Simulation summary

compound & symmetry & system & expt. & method & result \\
\hline
Hg5SeTe4 & I-4m2 & - & - & PBEsol & lowest optical phonon at the zone centre (negative if imaginary) 17.50 cm⁻¹ \\
Cs₃La₃Te₅S & Cm & - & - & r2SCAN & mean electronic relative permittivity 5.262; long-wavelength refractive index (mean over directions) 2.294 \\
SbAs₃O₄F₄ & P1 & - & - & rVV10 & mean distance from Sb to its 3 nearest neighbours 2.024 Å \\
Ga5P4As & Imm2 & - & - & PET-OMat-S+D3(BJ) (machine-learned potential) & elastic Debye temperature 398.1 K \\
aluminum nitride & R3m & - & AlN (P63mc): volume = 10.43 Å³/atom (diffraction) & r²SCAN+D3(BJ) & volume 10.3 Å³ per atom \\
MgPb₄Te₃SSe & Cm & - & - & r2SCAN & volume 30.4 Å³ per atom \\
LaYPtGe & Amm2 & - & - & r2SCAN & energy of formation -1.12 eV per atom \\
Si2GeSn & P3m1 & -3% biaxial strain in the (10-10) plane, other dimensions held & - & GFN1-xTB (tight binding) & energy relative to the unstrained cell 25.66 meV/atom; mean in-plane stress, positive in tension -5.900 GPa \\